Computed values

formula & symmetry & functional & remark & result & observed \\
\hline
Ge$_2$V$_2$Te$_5$ & P$\bar{3}$m1 & HSE & - & largest single-site spin moment (m$_{max}$) 2.097 μ_B & - \\
Sn3Ge3N8 & R3 & PET-OMat-S (machine-learned potential) & - & bulk modulus B 122 GPa & - \\
Ba2ZrTiO6 & P4/mmm & GGA-PBE & - & calculated minimum direct band gap 2.330 eV & - \\
PbSiC$_2$ & Pmm2 & rSCAN & doubtful: it includes the strain energy of another functional's geometry & E$_f$ 0.9 eV per atom & - \\
B2 cobalt monoaluminide & - & revTPSS & - & volume 11 Å^3/atom & - \\
titanium disulphide & P4$_2$/nmc & LDA & - & volume 17 Å^3/atom & TiS2 (C2/m): volume 39.12 Å³/atom (diffraction) \\
InGaPSb & P3m1 & LDA & - & density of states within about 0.2 eV of the Fermi energy 0.167 states/eV per atom; mean Fermi velocity ⟨v$_F$⟩ 3.308 10⁵ m/s & - \\
InGaAlAs$_3$ & P3m1 & r2SCAN+D3(BJ) & - & calculated minimum direct band gap 0.654 eV & - \\